compound	symmetry	case	theory	remark	result	observed
gray selenium (Se)	-	Li_i^0 defect, pure-element reservoirs, 27-atom supercell	r2SCAN+rVV10	doubtful: it includes the strain energy of another functional's geometry	formation energy -0.56 eV	-
Sc4AlGaN6	C2/m	(010) surface, 13.8 Å film	r2SCAN0	-	theoretical band gap 2.62 eV	-
HfCo2	Fd-3m, #227	-	PBEsol	-	lattice constant a 6.773 Å	a = 6.898 Å (diffraction)
In4Se3S	Pmn2_1, #31	two-dimensional structure, N = 2 layers	r2SCAN+D4	doubtful	ionization energy 6.09 eV	-